Q: What does DFT-HSE06 give for ScB6As7 in R3?
A: The mean electron effective mass is 0.62 electron masses.

Q: What does HSE12s give for strontium tin antimonide (SrSn₂Sb₂) in R-3m, no. 166?
A: The calculated band gap is 0.00 eV.

Q: What does DFT-PBEsol give for Ag₃Sn₄ intermetallic in R-3m, no. 166 (on the lattice of Ag3Al4)?
A: The mean distance to the nearest neighbour is 2.685 Å and the mean distance from the Sn site to its 12 nearest neighbours is 2.883 Å.

Q: What does DFT-r2SCAN give for SrCu intermetallic in P6₃/mmc, no. 194?
A: The volume is 31.1 Å³ per atom.

Q: What does DFT-PBEsol give for Fe₄CoSn₂ intermetallic in R-3m, no. 166 (at 12 GPa)?
A: The net magnetic moment is 1.28 μB per atom.

Task: estimate the DFT-HSE06 result for Al₇As₆GaP₂ in Pmm2, no. 25.
Answer: calculated smallest direct gap 2.074 eV

Task: estimate the DD-PBE0 result for Y3LuSc2O9 in P3m1 (on the lattice of La3LuSc2O9).
Answer: calculated smallest direct gap 5.572 eV

Task: estimate the DFT-HSE06 result for distorted-rutile niobium(IV) oxide in I4₁/a, no. 88.
Answer: volume 11.6 Å³ per atom
As measured, NbO2 (I41/a) has a volume of 11.68 Å³/atom (diffraction).

Q: What does DFT-r2SCAN give for AgBrCaTe in R-3m, no. 166 (remark: doubtful: it includes the strain energy of another functional's geometry)?
A: The formation energy is -1.40 eV per atom.

Q: What does DFT-PBEsol give for CaCoFeGeSi in P4mm, no. 99?
A: The formation energy is -0.52 eV per atom.

Q: What does PET-OMat-S (machine-learned potential) give for titanium gallium vanadium selenide (Ti₃GaVSe₈) in R3m, no. 160?
A: The volume is 22.2 Å³ per atom.

Q: What does DFT-r2SCAN give for TiScBr6 in R-3 (on the lattice of TiGaBr6)?
A: The mean distance to the nearest neighbour is 2.580 Å and the mean distance from the Sc site to its 6 nearest neighbours is 2.643 Å.

Q: What does DFT-PBEsol give for Sc2In2GaN5 in R3m?
A: The hole mass (harmonic mean over directions) is 0.441 m_e.

Task: estimate the HSEsol result for rhenium aluminum gallium silicide (Re₂AlGaSi₂) in I-4m2, no. 119.
Answer: calculated band gap 0.95 eV

Q: What does DFT-HSE06 give for HfZn₇ intermetallic in Fm-3m, no. 225?
A: The formation energy is -0.02 eV per atom.

Q: What does PET-OMat-S (machine-learned potential) give for Nb₅Au₂ intermetallic in I4/mmm, no. 139?
A: The lowest optical phonon at the zone centre (negative if imaginary) is 35.54 cm⁻¹.

Q: What does DFT-r2SCAN give for lanthanum lutetium phosphide (LaLuP₂) in P4/mmm, no. 123?
A: The formation energy is -1.71 eV per atom.

Q: What does DFT-r2SCAN give for K2MnCl4Br2 in I4/mmm (+1.2% uniaxial strain along [001])?
A: The mean electron effective mass is 0.67 electron masses.

Task: estimate the OFR2 result for Cd₃GeS₃Te in Amm2, no. 38.
Answer: mean electron effective mass 0.37 electron masses

Q: What does DFT (LDA) give for CuPtPd₄Au₂ intermetallic in I4/mmm, no. 139?
A: The density of states within about 0.2 eV of the Fermi level is 1.005 states/eV per atom.

Q: What does DFT (LDA) give for LiHfPd2 in Fm-3m (on the lattice of MgHfPd2)?
A: The calculated band gap is 0.00 eV.

Task: estimate the optB88-vdW result for gallium palladium telluride (GaPd₆Te) in P4/mmm, no. 123.
Answer: formation energy -0.26 eV per atom

Task: estimate the DFT-HSE06 result for magnesium zinc tin oxide (MgZnSnO₄) in Cm, no. 8.
Answer: calculated smallest direct gap 3.609 eV and median energy of the optical transitions 11.16 eV

Q: What does DFT-HSE06 give for HfSe₃TeTi in Cm, no. 8 (remark: doubtful: it includes the strain energy of another functional's geometry)?
A: The formation energy is -1.28 eV per atom.